formula	space group	case	theory	remark	result	measured
delafossite silver indium oxide	-	Te atom occupying an Ag lattice site, x_Te = 14.3%	DFT-HSE06	doubtful: the run may have ended in a false, metastable or unconverged electronic or spin state	calculated widest gap near the Fermi level 0.408 eV; calculated gap between filled and empty levels 0.000 eV	undoped AgInO2 (α, delafossite, R-3m): band gap = 1.92 eV
SnGe10Si	P3m1	neutral Si-on-Sn antisite, simulation box of 48 atoms	CAM-B3LYP+SOC	-	calculated widest gap near the Fermi level 2.409 eV; calculated gap between filled and empty levels 2.409 eV	-
Sb2Se2Te	R-3m	-	PBEsol+D3	-	calculated widest gap near the Fermi level 0.363 eV; calculated gap between filled and empty levels 0.363 eV	-
monocalcium silicate-walstromite	-	Bi atom occupying a Si lattice site (site 1 of 3), 1 in every 6 substituted	MVS	-	calculated widest gap near the Fermi level 3.912 eV; calculated gap between filled and empty levels 0.756 eV	-
2H-zinc(II) sulfide	-	Ni atom occupying a Zn lattice site, 1 in every 18 substituted	DD-RSH-CAM	doubtful	calculated widest gap near the Fermi level 3.136 eV; calculated gap between filled and empty levels 3.136 eV	undoped ZnS (2H, P63mc): band gap = 3.91 eV (2 K, gap at Gamma)
B-V2O5	C2/c	Co substituting for V, 1 in 8	DFT-r2SCAN	-	calculated widest gap near the Fermi level 0.660 eV; calculated gap between filled and empty levels 0.660 eV	undoped V2O5 (orthorhombic layered (Pmmn)): optical gap = 2.38 eV (optical reflectance)
ordered Mg0.375Zn0.625S	P3m1	-	DFT-HSE06	-	calculated widest gap near the Fermi level 3.528 eV; calculated gap between filled and empty levels 3.528 eV	-
Al2GaN3	P31m	neutral vacant Al site (site 2 of 2), simulation box of 36 atoms	DFT-HSE06	-	calculated widest gap near the Fermi level 2.282 eV; calculated gap between filled and empty levels 0.684 eV; net spin moment of the cell 3 μB; largest spin moment on one atom 0.489 μB	Al2GaN3 (alloy, P63mc): band gap = 4.87 eV (film, optical transmittance and reflectance)
Al2LuLaO6	Imm2	neutral Lu-on-La antisite, simulation box of 40 atoms	r2SCANh	-	calculated widest gap near the Fermi level 5.841 eV; calculated gap between filled and empty levels 5.841 eV	-
GaIn2PAs2	Pm	-	r2SCAN0	-	calculated widest gap near the Fermi level 1.503 eV; calculated gap between filled and empty levels 1.503 eV	-
Ag4CdGe2S7	Cc	As substituting for S (site 2 of 7), 1 in 14	HISS	-	calculated widest gap near the Fermi level 1.131 eV; calculated gap between filled and empty levels 1.131 eV; net spin moment of the cell 1 μB; largest spin moment on one atom 0.335 μB	-
AlInMgSe4	I-4	-	DFT-r2SCAN	-	calculated widest gap near the Fermi level 2.379 eV; calculated gap between filled and empty levels 2.379 eV	-
ZnIn3AsTe4	P1	-	GAM	-	calculated widest gap near the Fermi level 0.815 eV; calculated gap between filled and empty levels 0.815 eV	-
ZnMg2SSe2	Cmc2_1	-	B1WC	-	calculated widest gap near the Fermi level 3.441 eV; calculated gap between filled and empty levels 3.441 eV	-
CdSiN2	I-42d	-	PBEsol0	-	calculated widest gap near the Fermi level 3.725 eV; calculated gap between filled and empty levels 3.725 eV	-
SnCd3Pb4Se8	Pm	neutral vacant Cd site (site 1 of 3), simulation box of 32 atoms	DFT-HSE06	-	calculated widest gap near the Fermi level 0.559 eV; calculated gap between filled and empty levels 0.559 eV	-
NbSi7N8O4	P1	far pair	GW (G0W0@r2SCAN)	-	calculated widest gap near the Fermi level 2.607 eV; calculated gap between filled and empty levels 2.224 eV	-
In2ScYN4	Cmmm	neutral Sc-on-Y antisite, simulation box of 32 atoms	HISS	-	calculated widest gap near the Fermi level 1.556 eV; calculated gap between filled and empty levels 1.556 eV	-
TeO3	R-3c	In substituting for Te, 1 in 8	PBEsol+SOC	-	calculated widest gap near the Fermi level 1.212 eV; calculated gap between filled and empty levels 0.000 eV	undoped TeO3 (VF3-type rhombohedral (phase I, beta-TeO3), R-3c): band gap = 3.25 eV (powder)
Cd2KCsP2	P-3m1	neutral vacant Cs site, simulation box of 24 atoms	DFT (LDA)	-	calculated widest gap near the Fermi level 0.251 eV; calculated gap between filled and empty levels 0.000 eV	-
SnZnSe2	Pmmn	-	DFT-HSE06	-	calculated widest gap near the Fermi level 0.496 eV; calculated gap between filled and empty levels 0.496 eV	-
selenious anhydride	P2_12_12_1	Cl atom occupying an O lattice site (1-fold site), 1 in every 16 substituted	BEEF-vdW	doubtful	calculated widest gap near the Fermi level 1.666 eV	-
AgCs2As	Cmcm	neutral vacant Cs site, simulation box of 32 atoms	DFT-HSE06	-	calculated widest gap near the Fermi level 1.505 eV; calculated gap between filled and empty levels 0.000 eV; net spin moment of the cell 1 μB; largest spin moment on one atom 0.122 μB	-
Al3B2N5	R3m	neutral vacant N site (site 5 of 5), simulation box of 40 atoms	PBE0	-	calculated widest gap near the Fermi level 2.436 eV; calculated gap between filled and empty levels 1.101 eV; net spin moment of the cell 1 μB; largest spin moment on one atom 0.065 μB	-
zinc monoselenide	-	C atom occupying a Se lattice site, 1 in every 16 substituted	DFT-HSE06	-	calculated widest gap near the Fermi level 2.214 eV; calculated gap between filled and empty levels 0.000 eV	undoped ZnSe (F-43m): band gap = 2.67 eV (300 K, direct)
wurtzite-stannite HgCu2SiS4	-	-	B3PW91	-	calculated widest gap near the Fermi level 2.006 eV; calculated gap between filled and empty levels 2.006 eV	-
CaB2S4	Cccm	-	DFT-PBEsol	-	calculated widest gap near the Fermi level 2.075 eV; calculated gap between filled and empty levels 2.075 eV	-
AlSc2Y3N6	C2/m	neutral vacant N site (site 1 of 2), simulation box of 36 atoms	DFT-HSE06	-	calculated widest gap near the Fermi level 0.654 eV; calculated gap between filled and empty levels 0.000 eV	-
2H delafossite copper(I) aluminate	-	Rh atom occupying a Cu lattice site, x_Rh = 5.56%	DFT-PBEsol	-	calculated widest gap near the Fermi level 1.097 eV; calculated gap between filled and empty levels 0.043 eV	-
GaTlLi2Se4	I-4	-	r2SCAN+D4	-	calculated widest gap near the Fermi level 1.716 eV; calculated gap between filled and empty levels 1.716 eV	-
AlGa2B2P5	Cm	S atom occupying a P lattice site (site 5 of 5), x_S = 20%	rSCAN	-	calculated widest gap near the Fermi level 0.673 eV; calculated gap between filled and empty levels 0.000 eV	-
TiBa2OF6	Cc	Cl atom occupying a F lattice site (site 2 of 6), 1 in every 24 substituted	DFT-HSE06	-	calculated widest gap near the Fermi level 5.362 eV; calculated gap between filled and empty levels 5.362 eV	-